First-principles data

compound  space group  case  theory  remark  result  experiment
HgCd2S2Se  R3m  -  HISS+SOC  -  softest optical mode frequency at q = 0 (negative if unstable) 30.67 cm^-1  -
ordered AgAlSe1.5S0.5  C2  -  DFT (PBEsol)  -  E_f -0.62 eV per atom  -
alpha-stannous sulfide  Pnma  -1% (100) biaxial strain  DFT (PBEsol)  doubtful: it relaxed to a cell whose proportions differ from the given one's by over 8%  softest optical mode frequency at q = 0 (negative if unstable) 35.93 cm^-1; mean phonon thermal conductivity κ_ph at a temperature of 300 K 2.130 W/m·K; Tr(κ_L)/3 at 300 K with zero isotopic mass variance 2.162 W/m·K  unstrained SnS (Pnma): thermal conductivity = 1.23 W/(m K) (polycrystal, 295 K, less the electrons' part, laser flash)
Sr2CaAl3  P4/mmm  -  BLYP  -  mean atomic volume 31.2 Å3/atom  -